- Sc3Zn2In (P4/mmm, no. 123): HSE06 mean density of states in a window of roughly ±0.4 eV centred on EF 0.497 states/eV per atom
- Pt2Ni6Ge3Si5 (Pm, no. 6), neutral silicon monovacancy (VSi) (site 4 of 5), 32-atom cell: SG4 mean density of states in a window of roughly ±0.4 eV centred on EF 0.328 states/eV per atom
- B-Ta2O5, (001) surface plane, 8.0 Å film: rMGGAC computed minimum direct energy gap 3.567 eV; vs observed: bulk Ta2O5 (Amm2): band gap 4.0 eV (powder, diffuse reflectance)
- Hf2S3Se, neutral Se vacancy (site 2 of 2) in a sheet, 36-atom cell, from the pure elements: PBEsol (remark: doubtful) ΔEf 2.88 eV
- Hf2Ni3CuAl2 (P3m1, no. 156), neutral aluminum-on-nickel antisite (AlNi) (next to 3 Al, 4 Hf and 4 Ni), 32-atom cell: LDA mean density of states in a window of roughly ±0.4 eV centred on EF 0.522 states/eV per atom
- Mn3GaC (R-3m, no. 166), silicon-for-gallium substitution (SiGa), 1 in 7: r2SCAN ΔE_sub 0.62 eV
- Nb3Zn (Pm-3n, no. 223), mercury-for-zinc substitution (HgZn), 1 in 8: r2SCAN length of lattice vector a 5.165 angstrom, avg. dopant–NN distance (12 neighbors) 2.961 angstrom, relative change in mean atomic volume 1.012 %
- TaFePd14 (P4/mmm, no. 123), platinum-for-palladium substitution (PtPd) (site 4 of 5), 1 in 28: PBEsol mean density of states in a window of roughly ±0.4 eV centred on EF 1.027 states/eV per atom, spin polarization around the Fermi energy -9.88 %, net spin magnetic moment per cell 8.616 μ_B, largest on-site spin moment 3.304 μ_B
- Ag2AlBO4 (I-4), (100) surface, 9.6 Å film: optPBE-vdW (remark: doubtful: it includes the strain energy of another functional's geometry) γ_surf 1.44 J m⁻²
- KNaPH (P3m1, no. 156), (11-20) surface plane, 7.4 Å film: LDA computed E_gap 0.47 eV
- BaLaAsSe (R3m): HSE06 computed E_gap 1.27 eV
- Nb6RuIn (Pm-3), neutral Nb-on-Ru antisite, 32-atom cell: PBEsol mean density of states in a window of roughly ±0.4 eV centred on EF 0.755 states/eV per atom
- Pt4SSe7 (P3m1), neutral Li interstitial, 36-atom cell, from the pure elements: rVV10 ΔEf -0.99 eV
- Cd3HgS4 (Pm), Ga substituting for Hg, 1 in 4: HSE06 computed largest gap near EF 1.653 eV, computed E_LUMO − E_HOMO 0.000 eV
- TaCoAl5 (P4/mmm, no. 123), neutral tantalum monovacancy (VTa), 28-atom cell, from the pure elements: r2SCAN ΔEf 0.10 eV
- Sc2AlSi2 (C2/m, no. 12), antimony-for-silicon substitution (SbSi), 1 in 12: PET-MAD-S 1.6 (machine-learned potential) ΔE_sub 0.81 eV